In5S7 (C2/m), neutral S-site vacancy (VS) (site 1 of 4), 36-atom simulation cell by r2SCAN+SOC -> electronic density of states near the Fermi level (within about 0.4 eV) 0.154 states/eV per atom
Cu3Nb2O8 (P-1), O-site Cl (ClO) (site 3 of 4), Cl doping level: 12.5% by HSE06 (remark: not the ground state; doubtful) -> theoretical widest band gap in the vicinity of the Fermi level 0.895 eV; vs measured: Cu3Nb2O8 (P-1): band gap = 2.5 eV (film, 145 nm, 295 K, UV-vis absorption edge)